formula & symmetry & system & theory & remark & net moment [μB per atom] & measured \\
\hline
monoclinic CuCrHfSe$_4$ & P2/m & uniaxially strained by +2% along [001] & DFT (PBE) & - & 0.42 & - \\
tetragonal MnFe$_6$Pt$_2$Pd & P4mm & uniaxially strained by +1% along [001] & DFT (PBEsol) & - & 1.65 & - \\
hexagonal TaCo & P$\bar{6}$m2 & - & WC & - & 0.35 & - \\
LaFeTi2O6 & I-42m & on the lattice of LaFeSc2O6 & PBE+U & - & 0.36 & - \\
cubic PbCaFeTaO$_6$ & F$\bar{4}$3m & at 12 GPa & LDA+U & - & 0.50 & - \\
VNbS$_4$ & - & two-dimensional (2D) nanosheet, uniaxial strain of -1% parallel to the shortest primitive vector & DFT (PBE) & - & 0.29 & - \\
tetragonal BaNi$_9$Si$_4$ & I4/mcm & - & DFT (PBE) & - & 0.00 & - \\
MgZn2-type ScFe$_2$ & - & biaxially strained by +2% in the (0001) plane & TPSS & - & 0.93 & ScFe2 (P63/mmc): net moment = 0.773 μB/atom (at 4 K, from magnetisation isotherms, on a powder) \\
Ba2TiVO6 & P4/mmm & - & hybrid DFT (HSE06) & - & 0.10 & - \\
monoclinic Co$_2$Ni$_3$Cu$_2$ & Cm & uniaxially strained by +1.6% along [001] & DFT (r2SCAN) & - & 0.79 & - \\
Zr3VO8 & Pm-3m & - & DFT (LDA) & - & 0.08 & - \\
rhombohedral TiFeO$_3$ & R3c & biaxially strained by -0.5% in the (0001) plane & DFT (PBE) & - & 0.00 & - \\
FeSbO4 & I41md & - & PBE+U & - & 0.00 & - \\
orthorhombic ordered MnSe$_{0.75}$Te$_{0.25}$ & Pmm2 & - & DFT (PBE) & - & 0.00 & - \\
orthorhombic Na$_4$Fe$_3$ZnAs$_4$ & Pmm2 & - & WC & - & 0.64 & - \\
perovskite-type Mn$_4$C & - & biaxially strained by -1% in the (111) plane & TPSS & doubtful & 0.03 & - \\
monoclinic CuZn$_5$O$_6$ & Cm & - & DFT (PBE) & doubtful & 0.08 & - \\
cubic perovskite KMnF$_3$ & - & under biaxial strain of +2% in the (001) plane, other dimensions fixed & BLYP & - & 0.00 & - \\
rhombohedral AsMn$_2$SbO$_6$ & R3m & biaxially strained by +1.5% in the (0001) plane & DFT (PBE) & - & 0.80 & - \\
rhombohedral PtCrO$_2$ & R$\bar{3}$m & - & DFT (LDA) & not the ground state & 0.74 & - \\
monoclinic Sr$_4$RuIrO$_8$ & C2/m & biaxially strained by -3% in the (010) plane & DFT (r2SCAN) & doubtful & 0.11 & - \\
orthorhombic Fe$_2$CoNi & Pmmm & biaxially strained by +1% in the (100) plane & DFT (PBEsol) & - & 1.79 & - \\
LiLa2RuO6 & P21/c & - & vdW-DF2 & - & 0.30 & - \\
hexagonal CaMnS$_3$ & P6$_3$mc & - & DFT (PBE) & - & 0.59 & - \\
tetragonal Mn$_2$PtPd$_5$ & P4/mmm & - & AM05 & - & 1.06 & - \\
cubic DyNiSb & F$\bar{4}$3m & - & DFT (r2SCAN) & - & 1.66 & - \\
hexagonal CrWN$_2$ & P$\bar{6}$m2 & - & SCAN & not the ground state & 0.46 & - \\
orthorhombic Mg$_2$CrPO$_6$ & Cmcm & - & PBE+U & - & 0.00 & - \\
ReMo$_3$S$_4$Se$_4$ & P3m1 & - & PBE+D3(BJ) & - & 0.04 & - \\
monoclinic MnSnS$_2$ & C2/m & - & DFT (LDA) & - & 0.00 & - \\
rutile-type VF$_2$ & - & biaxially strained by +0.5% in the (001) plane & mBJ & - & 1.00 & - \\
trigonal WTiS$_3$Te & P3m1 & - & DFT (LDA) & - & 0.00 & - \\